DFT results

Within PET-OMat-S (machine-learned potential), InCoRuV [No. 99] is found to have a polycrystalline shear modulus in the Voigt-Reuss-Hill approximation of 73.88 GPa, a VRH Young's modulus of 193.1 GPa, a c11 of 287.5 GPa, a c12 of 102.7 GPa, a c13 of 134.3 GPa and a c33 of 198.2 GPa.
Measurements on SnO2 (rutile, P42/mnm) find a band gap of 3.8 eV (powder, UV-vis-NIR diffuse reflectance). anatase-type tin(IV) oxide [No. 141] was studied in DD-PBE0, where its calculated direct band gap equals 4.415 eV.
Within optB88-vdW, In2CdSiO6 [No. 146] is found to have a calculated band gap E_g of 1.33 eV.
HgPb5Se3Te3 [No. 156] was studied in HSE, where its V/N equals 30.7 Å^3/atom.
Within DD-r2SCANH+SOC, C6H4BrN3 [No. 43] is found to have a calculated band gap E_g of 4.91 eV.
Within PET-OMat-S (machine-learned potential), GaAsS4 [No. 82] (remark: without LO-TO splitting) is found to have a highest phonon wavenumber at q = 0 (without LO–TO splitting) of 390 cm^-1.
Ge4Sn4S2Te5Se [P2/m] (-1.5% biaxial strain in the (001) plane) was studied in r²SCAN, where its strain energy E_s equals 3.425 meV/atom and its mean in-plane normal stress in the tension-positive convention equals -1.331 GPa.
C10H12Br2CuN4O2 [No. 2] was studied in optB86b-vdW, where its net magnetization equals 0.03 μB/atom.
Within GGA-PBEsol, Nb3TiGe2Sn2 [No. 156] is found to have a V/N of 19.2 Å^3/atom.
Within rev-vdW-DF2, ordered Hf0.2Ti0.8S2 [No. 164] (+1.5% isotropic strain within the (0001) plane) (remark: doubtful: the gap is so narrow that the bands may be crossed or inverted) is found to have a calculated band gap E_g of 0.03 eV.
PtCoGeSi [No. 26] was studied in PET-OMat-S (machine-learned potential) (remark: without LO-TO splitting), where its highest phonon wavenumber at q = 0 (without LO–TO splitting) equals 362 cm^-1.
NiZrAs [No. 63] was studied in SCAN+rVV10, where its formation enthalpy equals -0.63 eV atom⁻¹.
Within r2SCAN+D3(BJ), GeTeS4 [P2/m] (on the lattice of SnTeS4) is found to have a bulk modulus B of 22 GPa.
Within PET-OMat-S (machine-learned potential), Fe3Sr2O5 [No. 65] is found to have a frequency of the lowest Γ-point optical mode (negative values denote imaginary frequencies) of -55.03 cm^-1.
Within SevenNet-0+D3(BJ) (machine-learned potential), Bi2Ca4SrO2 [No. 25] is found to have a bulk modulus B of 53 GPa.
MnEu2H6 [No. 164] (lattice fixed to that of Eu2MgH6) was studied in LDA+U, where its DOS within ~0.2 eV of E_F equals 0.421 states/eV per atom, its spin polarization ratio near the Fermi energy equals -97.06 % and its largest local magnetic moment (spin contribution) equals 6.727 μB.
Within PET-OMat-S (machine-learned potential), Sn4Ag2Cu [No. 12] is found to have a V/N of 22.7 Å^3/atom.
Ag3RuNb2 [No. 194] was studied in HISS, where its DOS within ~0.4 eV of E_F equals 0.667 states/eV per atom, its c11 equals 218.8 GPa, its c12 equals 246.2 GPa, its c13 equals 94.81 GPa, its c33 equals 235.0 GPa and its c44 equals 29.54 GPa.
Within GGA-PBEsol, VTa2HfC3 [No. 160] is found to have a formation enthalpy of -0.65 eV atom⁻¹.
TiCuPt3Al [Amm2] was studied in MACE-MPA-0 (machine-learned potential), where its formation enthalpy equals -0.74 eV atom⁻¹.
Within B3LYP, CdCu2GeTe4 [No. 121] (+1.2% isotropic strain within the (001) plane) is found to have a calculated band gap E_g of 0.89 eV.
BaPdBi2 [Cmcm] was studied in vdW-DF-cx, where its DOS within ~0.2 eV of E_F equals 0.362 states/eV per atom.
Within r²SCAN, ordered Sn0.5Ge0.4375Si0.0625 [No. 156] (+1.5% isotropic strain within the (11-20) plane) is found to have a V/N of 29.3 Å^3/atom.
C2CdN2Se2 [No. 14] was studied in HSE06+D3(BJ) (remark: doubtful: it includes the strain energy of another functional's geometry), where its formation enthalpy equals 0.28 eV atom⁻¹.